Simulation summary

Compound, Space group, System, lab value, Method, Volume [Å³/atom]
CdI2-type SiS2, P-3m1, at 2 GPa, SiS2 (I-42d) at ambient pressure: volume 21.34 Å³/atom (diffraction), LDA, 17